First-principles data

Calculations on Hf2Sn2S7Se (space group Cm) (-1% biaxial strain in the (001) plane) with DFT-PBEsol yield a ΔE vs. the undeformed cell of 1.593 meV atom⁻¹ and an average in-plane stress (tensile positive) of -1.034 GPa.
Calculations on Hf1 S1 Si1 (space group No. 129) (-1% biaxial strain in the (001) plane) with DFT-PBEsol yield a frequency of the lowest Γ-point optical mode (negative values denote imaginary frequencies) of 95.01 cm-1.
With DFT-PBEsol, we obtain for BaPbZr2O6 (space group I4mm) (+0.8% biaxial strain in the (001) plane) a strain perpendicular to the (001) plane of -0.561 %.
With SCAN, we obtain for FePd (iron palladium) (space group No. 221) (remark: not the ground state; doubtful: it includes the strain energy of another functional's geometry) an energy relative to the P63/mmc phase of -18.44 meV atom⁻¹.
With DFT (LDA), we obtain for a nanosheet of Hf1 Se8 Sn2 Zr1 (+1.2% uniaxial strain along a shortest lattice vector) a vacuum work function of 6.01 eV.
Calculations on Cd2 S1 Se1 (space group No. 186) with B3LYP yield a calculated band gap of 1.78 eV.
Calculations on Fe2 Li1 O4 Sc1 (space group No. 123) with AM05 yield an electronic density of states near the Fermi level (within about 0.2 eV) of 0.431 states/eV per atom, a spin polarization P close to the Fermi level of -57.72 % and a largest on-site spin moment of 2.441 μ_B.
Calculations on Be2 Cd1 Hg1 Te4 (space group No. 156) with PET-OMat-S (machine-learned potential) (remark: without LO-TO splitting) yield a highest optical phonon frequency at Γ of 469 cm-1.
Calculations on Al1 Au1 Ni6 (space group No. 123) with PET-OMat-S (machine-learned potential) yield a formation energy of -0.17 eV/atom.
Calculations on Al1 As2 Ga1 (space group No. 156) with DFT-PBE yield an effective mass of electrons of 0.05 m_e.
Calculations on Hf5C2N3 (space group R-3m) with DFT-PBE yield an electronic density of states near the Fermi level (within about 0.2 eV) of 0.225 states/eV per atom.
With rev-vdW-DF2, we obtain for alpha-elemental tin an electronic density of states near the Fermi level (within about 0.2 eV) of 0.087 states/eV per atom, a G$_H$ of 20.03 GPa, a Young's modulus (Voigt–Reuss–Hill average) of 51.10 GPa, a C$_{11}$ of 56.38 GPa, a C$_{12}$ of 28.82 GPa and a C$_{44}$ of 25.73 GPa. Experiment gives Sn (Fd-3m) a C11 of 69 GPa (inelastic neutron scattering), a C12 of 29.3 GPa (gray tin) and a C44 of 36.2 GPa (semiconducting form). Experiment gives Sn (I41/amd) a shear modulus of 20.8 GPa (polycrystal, rolled) and a Young's modulus of 49.9 GPa (cast).
With PET-OMAD-S (machine-learned potential), we obtain for zinc-blende molybdenum mononitride (remark: doubtful: it includes the strain energy of another functional's geometry) a formation energy of -0.22 eV/atom. In experiments on MoN (phase not stated), the formation enthalpy is -17 kcal/mol.
With PET-OMat-S (machine-learned potential), we obtain for Al3 As5 Ga3 Sb1 (space group No. 156) a frequency of the lowest Γ-point optical mode (negative values denote imaginary frequencies) of 37.06 cm-1.
Calculations on CdZnO2 (space group P3m1) with DFT-r2SCAN yield a calculated band gap of 0.19 eV.
With DFT-PBE, we obtain for Hf2 Nb3 (space group No. 69) (-0.75% biaxial strain in the (100) plane) a longest Nb–neighbour distance in the first coordination sphere of 3.449 Å and a strain perpendicular to the (100) plane of 1.124 %.